With RPA@r²SCAN, we obtain for LiZn2AlO4 (I-42m) an energy of formation of -2.36 eV per atom. With r2SCAN, we obtain for Sn3C (P63mc) an energy of formation of 0.59 eV per atom. Calculations on CuPd2In3 (P4/mmm) with r2SCAN yield an energy of formation of -0.35 eV per atom. Calculations on Sn3Si2 (R-3m) with optB88-vdW yield an energy of formation of 0.14 eV per atom. Calculations on Fe3MoAl2 (P3m1) with RPA@PBEsol (remark: doubtful: it includes the strain energy of another functional's geometry) yield an energy of formation of -0.10 eV per atom. Calculations on Y6CN2O3 (C2/m) with SevenNet-0 (machine-learned potential) yield an energy of formation of -2.18 eV per atom. Calculations on Rb2TaCl6 (Fm-3m) with PBEsol yield an energy of formation of -1.69 eV per atom. Measurements on Rb2TaCl6 (phase not stated) find a formation enthalpy of -1669 kJ/mol (single crystal, 298 K). With PBEsol, we obtain for YPt (P63/mmc) an energy of formation of -1.16 eV per atom. Experiment gives YPt (Pnma) a formation enthalpy of -208 kJ/mol (powder, direct synthesis calorimetry at 1473 K). Calculations on AgMgRhH6 (F-43m) with r2SCAN yield an energy of formation of -0.15 eV per atom. Calculations on ordered Ge0.8Si0.2 (R3m) with MACE-MPA-0 (machine-learned potential) yield an energy of formation of 0.01 eV per atom. With LDA, we obtain for ScHfN2 (P63/mmc) an energy of formation of -2.28 eV per atom. Calculations on shirokshinite (KNaMg2Si4O10F2) with r2SCAN yield an energy of formation of -3.08 eV per atom. Calculations on ordered In0.75Ga0.25Se (Cmcm) with r2SCAN yield an energy of formation of -0.59 eV per atom. With PBEsol, we obtain for ordered Si0.5Ge0.5 (P3m1) an energy of formation of 0.02 eV per atom. Calculations on Sc6AgAuIn4 (I4/mmm) with HSE06 yield an energy of formation of -0.54 eV per atom. With rev-vdW-DF2, we obtain for CsRb2KH4 (Cmmm) an energy of formation of -0.07 eV per atom.